At the DFT-PBEsol level, Y2AuIn (P4/mmm) shows an average volume per atom of 24 Å³/atom.

At the DFT-r2SCAN level, NaAgCdGeO4 (I-4) shows an orientationally averaged effective hole mass (harmonic average) of 3.313 m_e.

At the DFT-PBEsol level, BaMgAu2Ga (I-4m2) shows a calculated E_gap of 0.0 eV.

At the DFT-HSE06 level, BeO2 (Pa-3) shows a calculated minimum direct band gap of 6.794 eV.

At the DFT-r2SCAN level, Mg3BN3 (P4/mmm) (+2.4% uniaxial deformation along [001], cell otherwise fixed) shows a calculated minimum direct band gap of 1.044 eV.

At the EAM (force field) level, WMo2Pt (P4/mmm) shows an elastic modulus C44 of 54.45 GPa, a Poisson's ratio (Voigt–Reuss–Hill average) of 0.399, a polycrystalline P-wave velocity of 3.673 km s⁻¹, a polycrystalline shear wave velocity of 1.504 km s⁻¹ and a θ_D^el of 198.1 K.

According to DFT-r2SCAN, CdZn4Se4Te (R3m) has a frequency of the lowest Γ-point optical mode (negative values denote imaginary frequencies) of 25.64 1/cm.

At the DFT-HSE06 level, Sc4Sb2AsTe (Cmmm) (lattice fixed to that of Sc4Bi2AsTe) shows a frequency of the lowest Γ-point optical mode (negative values denote imaginary frequencies) of 73.18 1/cm.

At the DFT-PBEsol level, Al3B2P3As2 (R3m) ((0001)-plane biaxial strain: -1.5%) shows a strain energy E_s of 4.998 meV atom⁻¹ and an average in-plane normal stress (+ tensile, − compressive) of -3.098 GPa.

At the MACE-MPA-0 (machine-learned potential) level, Cs2K2OI2 (I4/mmm) shows a G_VRH of 5.29 GPa, a Hill-averaged Young's modulus of 13.67 GPa, an elastic modulus C11 of 22.75 GPa, an elastic modulus C12 of 9.78 GPa, an elastic modulus C13 of 4.12 GPa and an elastic modulus C33 of 19.21 GPa.

According to MACE-MPA-0 (machine-learned potential), Hf4InC2As (P-6m2) has an average volume per atom of 17 Å³/atom.

At the DFT-HSE06 level, Fr4AuBr3 (Cmmm) (remark: without LO-TO splitting) shows an ω_max(Γ) of 75 1/cm.

According to DFT-HSE06, CuAl2-type NiZr2 has a calculated E_gap of 0.0 eV. In the lab, it shows a band gap of 0 eV (a metal, no gap).

At the DFT-PBEsol level, Ba4Zr3O10 (I4/mmm) (remark: without LO-TO splitting) shows an ω_max(Γ) of 698 1/cm.

According to vdW-DF3-opt2, cubic InN (pressurized to 2.5 GPa) (remark: without LO-TO splitting) has an ω_max(Γ) of 458 1/cm. Experimentally, InN (F-43m) has a highest zone-centre phonon of 457 cm⁻¹ (film, Raman scattering).

At the DFT-HSE06 level, Nb2WCN2 (Amm2) shows a bulk modulus B_0 of 363 GPa.

According to DFT-r2SCAN, rutile SnO2 (P42/mnm) (remark: without LO-TO splitting) has an ω_max(Γ) of 764 1/cm. Measurements on it find a highest zone-centre phonon of 777 cm⁻¹ (rutile, single crystal, B2g mode).

At the r2SCAN+SOC level, Ti2Ta3VC4 (C2) shows a density of electronic states g(E) within roughly 0.4 eV on either side of the Fermi level of 0.433 states/eV per atom and a mixing energy relative to TiTa2C2 and TiV2C2 in the Immm structure of 16.87 meV atom⁻¹.

At the r2SCAN+SOC level, In5GaP5As (P3m1) shows an average volume per atom of 25 Å³/atom.

At the DFT (LDA) level, r-BN (R3m) (at 4.5 GPa) (remark: without LO-TO splitting) shows an ω_max(Γ) of 1435 1/cm. Measurements on BN (rhombohedral, ABC stacking, R3m) at ambient pressure find a highest zone-centre phonon of 1366 cm⁻¹ (powder, Raman spectroscopy).

According to PET-OMAD-S (machine-learned potential), MgHg7SSe7 (P3m1) has a G_VRH of 12.55 GPa, a Hill-averaged Young's modulus of 34.74 GPa, an elastic modulus C11 of 67.57 GPa, an elastic modulus C12 of 44.97 GPa, an elastic modulus C13 of 36.17 GPa and an elastic modulus C33 of 78.18 GPa.

At the HISS level, VBiO5 (C2/c) shows an average volume per atom of 15 Å³/atom.

According to revPBE0, Hg5Se4Te (R3m) (+2.4% uniaxial strain along [0001]) has a calculated E_gap of 0.0 eV.

At the PET-OMat-S (machine-learned potential) level, Na3Ag3Sb2 (R-3m) shows a G_VRH of 8.04 GPa, a Hill-averaged Young's modulus of 21.90 GPa, an elastic modulus C11 of 47.85 GPa, an elastic modulus C12 of 18.66 GPa, an elastic modulus C13 of 16.73 GPa and an elastic modulus C33 of 40.37 GPa.

According to DFT-r2SCAN, W3Cu2 (I4/mmm) has an average volume per atom of 14 Å³/atom.

According to DFT (LDA), Ba2Ca3Bi2O2 (P-4m2) has a calculated E_gap of 0.3 eV.

At the DFT-HSE06 level, SrCa2NAs (P4/mmm) shows a volumetric mass density of 3.688 g/cm3, a mean nearest-neighbor separation of 2.615 Å, a unit-cell parameter a of 4.776 Å, a unit-cell parameter c of 5.068 Å and an average of the 12 shortest interatomic distances from the As site of 3.447 Å.

At the DFT-HSE06 level, Zr3C (Immm) shows a calculated E_gap of 0.0 eV.

According to DFT-r2SCAN, La2SSe2 (Immm) has an electron effective mass of 0.70 m_e.

According to DFT-r2SCAN, AlB2-type ScZn2 ((0001)-plane biaxial strain: -2%) (remark: without LO-TO splitting) has an ω_max(Γ) of 245 1/cm.

According to rVV10, HfTi2Se6 (R-3) has a density of electronic states g(E) within roughly 0.2 eV on either side of the Fermi level of 0.257 states/eV per atom, a G_VRH of 22.65 GPa, a Hill-averaged Young's modulus of 56.45 GPa, an elastic modulus C11 of 108.3 GPa, an elastic modulus C12 of 26.07 GPa and an elastic modulus C13 of 15.02 GPa.

At the PET-OMat-S (machine-learned potential) level, Li3H3As2 (Pm) shows an average volume per atom of 16 Å³/atom.